{"compound": "wurtzite aluminum nitride", "system": "+2% [11-20] uniaxial strain", "experimental value": "unstrained AlN (adamantine, P63mc): band gap 6.2 eV (300 K)", "method": "DFT-HSE06", "computed smallest direct gap [eV]": 5.385}
{"compound": "löllingite (iron diarsenide)", "method": "DFT-PBE", "remark": "doubtful: the gap is so narrow that the bands may be inverted", "hole mass (harmonic mean over directions) [m_e]": 1.742}
{"compound": "Ni-Ag compound NiAg", "space_group": "I41/amd", "method": "DFT-PBEsol", "energy of formation [eV per atom]": 0.27}
{"compound": "AlB2-type yttrium disilicide", "experimental value": "volume 17.71 Å³/atom (diffraction)", "method": "DFT-r2SCAN", "volume [Å³ per atom]": 19.1}
{"compound": "zinc-blende boron phosphide", "space_group": "F-43m", "system": "under an applied pressure of 20 GPa", "experimental value": "BP (F-43m) at ambient pressure: Poisson's ratio 0.15 (polycrystal, derived from nanoindentation modulus and X-ray bulk modulus), Debye temperature 985 K; BP (zincblende, F-43m) at ambient pressure: C44 160 GPa (298 K, Brillouin scattering)", "method": "DFT-PBEsol", "elastic constant C44 [GPa]": 220.0, "Poisson's ratio (Hill average)": 0.194, "longitudinal speed of sound in a polycrystal [km/s]": 12.12, "transverse speed of sound in a polycrystal [km/s]": 7.465, "elastic Debye temperature [K]": 1121}
{"compound": "Al3 Ba2 Ge3 H3 Sr1", "space_group": "R3", "method": "PBE0@PBE", "remark": "doubtful: the k-points may have missed a band edge, or a crossing of bands", "computed band gap [eV]": 1.79}
{"compound": "L11 PtCu", "space_group": "R-3m", "system": "under an applied pressure of 10 GPa", "method": "MACE-MPA-0 (machine-learned potential)", "volume [Å³ per atom]": 13.4}
{"compound": "Ir3Si", "space_group": "Pm-3m", "method": "DFT-PBEsol", "elastic Debye temperature [K]": 398.3}
{"compound": "Na-In compound NaIn2", "space_group": "P63/mmc", "method": "DFT-r2SCAN", "elastic constant C33 [GPa]": 38.80, "elastic constant C44 [GPa]": 10.20, "Poisson's ratio (Hill average)": 0.281, "longitudinal speed of sound in a polycrystal [km/s]": 3.179, "transverse speed of sound in a polycrystal [km/s]": 1.754, "elastic Debye temperature [K]": 195.5}
{"compound": "titanium zirconium nitride TiZr3N4", "space_group": "I4/mmm", "method": "DFT-PBEsol", "volume [Å³ per atom]": 11.3}
{"compound": "beta-tin", "space_group": "I41/amd", "system": "+2.4% biaxial strain in (001), no Poisson relaxation", "method": "WC", "resistivity times mean free path, ρλ (in the basal plane) [10⁻¹⁶ Ω m²]": 7.981, "resistivity times mean free path, ρλ (along c) [10⁻¹⁶ Ω m²]": 9.489, "mean in-plane stress, positive in tension [GPa]": 2.615}
{"compound": "YGa2", "space_group": "P6/mmm", "system": "at 2 GPa", "method": "DFT-r2SCAN", "resistivity times mean free path, ρλ (in the basal plane) [10⁻¹⁶ Ω m²]": 14.11, "resistivity times mean free path, ρλ (along c) [10⁻¹⁶ Ω m²]": 18.23}